{"compound": "tetragonal TaV6", "space_group": "I4/mmm", "system": "with the lattice vectors of TaNb6", "method": "PET-MAD-S 1.6 (machine-learned potential)", "elastic constant C44 [GPa]": 15.01, "Poisson's ratio (Hill average)": 0.363, "longitudinal speed of sound in a polycrystal [km/s]": 3.767, "transverse speed of sound in a polycrystal [km/s]": 1.746, "elastic Debye temperature [K]": 222.6}
{"compound": "hexagonal NbMnAl", "space_group": "P6_3/mmc", "system": "with the lattice vectors of NbMnGa", "method": "HSE06 hybrid DFT", "magnetic moment [μB/atom]": 0.9}
{"compound": "cubic Sc3Zn", "space_group": "Pm-3m", "method": "optPBE-vdW", "calculated band gap [eV]": 0.0}
{"compound": "tetragonal KLaHf2O6", "space_group": "P4/mmm", "method": "MACE-MPA-0 (machine-learned potential)", "formation energy [eV/atom]": -3.5}
{"compound": "monoclinic KNaNb2S6", "space_group": "Cm", "method": "MACE-MPA-0 (machine-learned potential)", "formation energy [eV/atom]": -0.9}
{"compound": "orthorhombic PbCO3", "space_group": "Pmmn", "system": "under an applied pressure of 8 GPa", "method": "DFT-LDA", "remark": "doubtful", "hole mass (harmonic mean over directions) [m_e]": 2.286}
{"compound": "CsCl-type FeSi", "system": "-1.5% axial strain in the [001] direction", "method": "HSE06 hybrid DFT", "density of states within about 0.2 eV of the Fermi level [states/eV per atom]": 0.049, "energy relative to the unstrained cell [meV/atom]": 3.827, "uniaxial stress, positive in tension [GPa]": -8.313}
{"compound": "orthorhombic CaCuO2", "space_group": "Cmmm", "system": "under an applied pressure of 4 GPa", "method": "DFT (PBEsol)", "density of states within about 0.2 eV of the Fermi level [states/eV per atom]": 0.267}
{"compound": "orthorhombic SrCaPb2Te4", "space_group": "Imma", "method": "r2SCAN0", "calculated band gap [eV]": 3.3}
{"compound": "orthorhombic AgIrCu2Al2", "space_group": "Fmm2", "method": "r2SCAN meta-GGA", "density of states within about 0.2 eV of the Fermi level [states/eV per atom]": 0.283}
{"compound": "orthorhombic ZrCrSb", "space_group": "Pnma", "method": "DFT (PBEsol)", "elastic Debye temperature [K]": 328.2}
{"compound": "monoclinic Zr4Co4AlGa", "space_group": "C2/m", "method": "r2SCAN-L", "density of states within about 0.2 eV of the Fermi level [states/eV per atom]": 0.967}
{"compound": "tetragonal La2Pd4CuGa3", "space_group": "P-4m2", "method": "PET-OMat-S (machine-learned potential)", "bulk modulus [GPa]": 95}
{"compound": "In3Ga5Sb5As3", "space_group": "Pmm2", "system": "+0.5% biaxial strain in the (100) plane", "method": "vdW-DF2", "energy relative to the unstrained cell [meV/atom]": 0.338, "mean in-plane stress, positive in tension [GPa]": 0.371}
{"compound": "orthorhombic TaS2", "space_group": "Fmm2", "system": "Cmm2 symmetry before relaxation", "method": "MN15-L", "density of states within about 0.4 eV of the Fermi level [states/eV per atom]": 0.612}
{"compound": "A15 Cr3Os", "method": "GAM", "volume [Å³/atom]": 12, "measured": "volume 12.85 Å³/atom (diffraction)"}